| compound | symmetry | expt. | method | volume per atom [Å3/atom] |
|---|---|---|---|---|
| trigonal Ba<sub>2</sub>H<sub>3</sub>Br | P-3m1 | volume 21.56 Å³/atom (diffraction) | WC | 21 |